First-principles data

- monoclinic Y7As3Te3Cl6 (Cm): r²SCAN+rVV10 cell volume per atom 30 Å^3/atom
- orthorhombic Ba2SnTe3 (Imm2): r²SCAN+rVV10 cell volume per atom 40 Å^3/atom
- hexagonal Cs2K2PdPt (P-6m2): r²SCAN cell volume per atom 35 Å^3/atom
- orthorhombic rubidium metaarsenite (RbAsO2) (Ibam): r²SCAN+rVV10 cell volume per atom 21 Å^3/atom [observed: RbAsO2 (Pbcm): volume 19.13 Å³/atom (diffraction)]
- CsAuO2 (Cmcm): r²SCANh cell volume per atom 24 Å^3/atom
- rhombohedral Rb3Au3Sb2 (R-3m): r²SCAN+rVV10 cell volume per atom 32 Å^3/atom [observed: volume 32.49 Å³/atom (diffraction)]
- TaOsSi (Pnma): PBE cell volume per atom 15 Å^3/atom
- tetragonal YMn4B4 (P4_2/nmc): r²SCAN cell volume per atom 11 Å^3/atom
- orthorhombic sodium trifluorocuprate (NaCuF3) (Pnma): r²SCAN cell volume per atom 12 Å^3/atom
- rhombohedral Cr2V3Se6 (R3): r²SCAN cell volume per atom 19 Å^3/atom
- NaVO2F2 (P21): r²SCAN cell volume per atom 13 Å^3/atom [observed: volume 12.96 Å³/atom (diffraction)]
- trigonal dipotassium magnesium dicarbonate (K2Mg(CO3)2) (P-3m1): r²SCAN+rVV10 cell volume per atom 13 Å^3/atom
- cubic RbRuO3 (Pm-3m): r²SCAN cell volume per atom 12 Å^3/atom
- tetragonal Th(BH4)4 (I-42m): r²SCAN+rVV10 cell volume per atom 7 Å^3/atom
- FeB-type titanium monosilicide (Pnma): r²SCAN cell volume per atom 15 Å^3/atom
- cubic Ca3Sn (Pm-3m): r²SCAN cell volume per atom 31 Å^3/atom